PBE predicts that hexagonal LaCl3 in P6_3/m (biaxial ε∥ = +2.4%, (0001) plane) has a cell parameter a of 7.775 Å, a cell parameter along the c axis of 4.285 Å, a calculated density of 3.631 g/cm³, a mean nearest-neighbour distance of 2.937 Å, a smallest first-neighbour distance of chlorine of 2.937 Å and a maximum distance from Cl to its first-shell neighbors of 3.523 Å. Measurements on unstrained LaCl3 (P63/m) find a density of 3.86 g/cm³ (single crystal). Measurements on unstrained LaCl3 (hexagonal, P63/m) find a = 7.483, c = 4.364 Å.
r2SCAN predicts that ZnCdSi2O6 in R3 has a cell parameter a of 4.831 Å, a cell parameter along the c axis of 14.55 Å, a calculated density of 5.588 g/cm³, a mean nearest-neighbour distance of 1.837 Å, a smallest first-neighbour distance of silicon of 1.753 Å and a maximum distance from Si to its first-shell neighbors of 1.855 Å.
PBEsol gives SnSiGe2 in I-42d (biaxial ε∥ = -1.5%, (001) plane) a cell parameter a of 5.736 Å, a cell parameter along the c axis of 11.70 Å, a calculated density of 5.039 g/cm³, a mean nearest-neighbour distance of 2.449 Å, a smallest first-neighbour distance of tin of 2.618 Å and a maximum distance from Sn to its first-shell neighbors of 2.618 Å.
LDA gives Hg2SnSe4 in I-4 a cell parameter a of 5.728 Å, a cell parameter along the c axis of 11.40 Å, a calculated density of 7.417 g/cm³, a mean nearest-neighbour distance of 2.583 Å, a smallest first-neighbour distance of selenium of 2.554 Å and a maximum distance from Se to its first-shell neighbors of 2.654 Å. Measurements on Hg2SnSe4 (I-4) find a = 5.777, c = 11.557 Å (diffraction) and a density of 7.03 g/cm³ (thiogallate (defect chalcopyrite)).
PBE+U predicts that platinum manganese oxide (PtMn3O7) in P2_1/m has a cell parameter a of 6.446 Å, a length of lattice vector b of 3.643 Å, a cell parameter along the c axis of 10.65 Å and a lattice parameter β (conventional cell) of 95.20 deg.
PBE+D3(BJ) predicts that niobium tungsten molybdenum selenide (NbW2MoSe8) in Pmm2 has a cell parameter a of 3.317 Å, a length of lattice vector b of 12.63 Å, a cell parameter along the c axis of 5.747 Å, a calculated density of 8.191 g/cm³, a mean nearest-neighbour distance of 2.540 Å and a smallest first-neighbour distance of selenium of 2.532 Å.
rev-vdW-DF2 predicts that BN in Fmm2 (at a pressure of 4 GPa) has a cell parameter a of 2.506 Å, a length of lattice vector b of 6.095 Å, a cell parameter along the c axis of 4.326 Å, a calculated density of 2.495 g/cm³, a mean nearest-neighbour distance of 1.444 Å and a smallest first-neighbour distance of nitrogen of 1.444 Å. When BN (cubic, zincblende, F-43m) at ambient pressure is measured, the density is 3.48 g/cm³ (theoretical density).
PBE predicts that indium gallium phosphide (In2GaP3) in Imm2 has a cell parameter a of 4.099 Å, a length of lattice vector b of 12.31 Å, a cell parameter along the c axis of 5.817 Å, a calculated density of 4.439 g/cm³ and a mean nearest-neighbour distance of 2.452 Å.